Within r2SCAN meta-GGA, Na2CoO3 (C2/m) is found to have a mean atomic volume of 10 Å³/atom.
Cr$_{2}$F$_{5}$ (#65) was studied in r2SCAN+U, where its mean atomic volume equals 35 Å³/atom. Experiment gives Cr2F5 (C2/c) a volume of 12.87 Å³/atom (diffraction).
Within r2SCAN meta-GGA, ZnHgSr (#194) is found to have a mean atomic volume of 27 Å³/atom.
Within r2SCAN meta-GGA, CsZn4TlSb4 (I4) is found to have a mean atomic volume of 27 Å³/atom.
CuFe$_{2}$As$_{2}$O$_{10}$H$_{2}$ (#2) was studied in r2SCAN+U, where its mean atomic volume equals 11 Å³/atom.
AlMg$_{2}$LiS$_{4}$ (#31) was studied in GGA-PBE, where its mean atomic volume equals 22 Å³/atom.
Within r2SCAN meta-GGA, Co$_{2}$LuB$_{6}$ (#71) is found to have a mean atomic volume of 9 Å³/atom.
Within r2SCAN meta-GGA, NiCu$_{4}$O$_{5}$ (#87) is found to have a mean atomic volume of 10 Å³/atom.
Cd$_{2}$BiRbSe$_{4}$ (#164) was studied in r2SCAN meta-GGA, where its mean atomic volume equals 31 Å³/atom.
Within r2SCAN meta-GGA, NiCu$_{3}$CsF$_{12}$ (#166) is found to have a mean atomic volume of 15 Å³/atom.
Within r2SCAN meta-GGA, Bi$_{4}$PtRh (#8) is found to have a mean atomic volume of 26 Å³/atom.
PdEu (#63) was studied in r2SCAN meta-GGA, where its mean atomic volume equals 25 Å³/atom.
Within r2SCAN+U, FeMnZnF$_{6}$ (#102) is found to have a mean atomic volume of 12 Å³/atom.
antifluorite Mg$_{2}$Ge was studied in r2SCAN meta-GGA, where its mean atomic volume equals 22 Å³/atom.
Ga$_{2}$Co$_{3}$Ge$_{2}$ (#160) was studied in r2SCAN meta-GGA, where its mean atomic volume equals 13 Å³/atom.
CoMnTiGe (#131) was studied in r2SCAN meta-GGA, where its mean atomic volume equals 13 Å³/atom.
TiAlSi2 (I4/mmm) was studied in GGA-PBE, where its mean atomic volume equals 14 Å³/atom.
Within GGA-PBE, VHf$_{2}$NaF$_{11}$ (#12) is found to have a mean atomic volume of 15 Å³/atom. Experimentally, VHf2NaF11 (C2/m) has a volume of 14.25 Å³/atom (diffraction).
MgCO$_{3}$ (#182) was studied in r2SCAN0, where its mean atomic volume equals 9 Å³/atom. Experimentally, MgCO3 (R-3c) has a volume of 9.32 Å³/atom (diffraction).
Within r2SCANh, rhombohedral FeCuO$_{2}$ is found to have a mean atomic volume of 11 Å³/atom. In the lab, FeCuO2 (R-3m) shows a volume of 11.41 Å³/atom (diffraction).
Within r2SCAN meta-GGA, HfLu$_{2}$O$_{4}$S (#63) is found to have a mean atomic volume of 14 Å³/atom.
bowieite (Rh$_{2}$S$_{3}$) (non-spin-polarized) was studied in GGA-PBE, where its mean atomic volume equals 16 Å³/atom. In experiments on Rh2S3 (Pbcn), the volume is 15.54 Å³/atom (diffraction).
Within r2SCAN meta-GGA, TlNO2 (Amm2) is found to have a mean atomic volume of 17 Å³/atom.
double perovskite TaPrBa$_{2}$O$_{6}$ (#12) was studied in r2SCAN meta-GGA, where its mean atomic volume equals 16 Å³/atom.
ZrCuSiAs-type FeSrAsF was studied in r2SCAN meta-GGA, where its mean atomic volume equals 18 Å³/atom.
CoOs2Ir5 (P4/nmm) was studied in r2SCAN meta-GGA, where its mean atomic volume equals 14 Å³/atom.
PbOsSc$_{2}$ (#123) was studied in r2SCAN meta-GGA, where its mean atomic volume equals 21 Å³/atom.
A-site-ordered perovskite Fe$_{4}$Cu$_{3}$DyO$_{12}$ was studied in r2SCAN+U, where its mean atomic volume equals 10 Å³/atom. In the lab, it shows a volume of 9.78 Å³/atom (300 K, diffraction).
Rb2LiYF6 (Fm-3m) was studied in r2SCAN meta-GGA, where its mean atomic volume equals 16 Å³/atom.
IrNaRb$_{2}$F$_{6}$ (#225) was studied in r2SCAN meta-GGA, where its mean atomic volume equals 15 Å³/atom.
Ca$_{2}$BC$_{3}$N$_{3}$ (#160) was studied in r2SCAN meta-GGA, where its mean atomic volume equals 15 Å³/atom.
PdCs$_{2}$F$_{4}$ (#136) was studied in r2SCAN+rVV10, where its mean atomic volume equals 23 Å³/atom.